Crystal; Space group; System; Method; Remark; Result; observed
NiZnAl; #131; on the lattice of NiZnGa; hybrid DFT (HSE06); -; magnetic moment 0.01 μ_B/atom; -
Mo2NiRh; Pmm2; -; DFT (PBEsol); -; "Voigt-Reuss-Hill Poisson ratio ν_VRH 0.304; polycrystalline longitudinal sound velocity 6.432 km s⁻¹; transverse sound velocity v_t of the polycrystalline aggregate 3.414 km s⁻¹; elastic Debye temperature θ_D 476.5 K"; -
W2SnP; #99; -; SOGGA11; -; theoretical energy band gap 0.00 eV; -
MoAs2; #12; -1.6% biaxial strain in the (001) plane; DFT (PBEsol); -; volume per atom 16.2 Å^3/atom; unstrained MoAs2 (C2): volume 16.77 Å³/atom (diffraction)
MgCu2Ga; #123; -; hybrid DFT (HSE06); -; bulk modulus B_0 85 GPa; -
ZrCu3NiGa; R3m; -; r²SCAN+rVV10; -; formation energy from the elements -0.27 eV atom⁻¹; -
ordered Ga0.2Al0.8P0.4As0.6; #160; -; DFT (PBEsol); -; formation energy from the elements -0.46 eV atom⁻¹; -
Zr2Mo2CN; #10; -; SevenNet-0 (machine-learned potential); without LO-TO splitting; highest optical phonon frequency at Γ 638 1/cm; -
ZrVBi; #139; -; DFT (r2SCAN); -; formation energy from the elements -0.21 eV atom⁻¹; -
beta-WB; Cmcm; +1% uniaxial strain along [001], other dimensions held; DFT (PBEsol); -; "N(E) within ~0.2 eV of E_F 0.395 states/eV per atom; mean carrier speed at the Fermi energy 6.664 10⁵ m/s; strain energy E_s 1.801 meV/atom; uniaxial stress σ (positive in tension) 5.529 GPa"; -
Mo3SSe4Te; Cm; -; r²SCAN+D3(BJ); -; volume per atom 21.0 Å^3/atom; -
ScAl4P5; #82; -; DFT-LDA; -; theoretical energy band gap 1.66 eV; -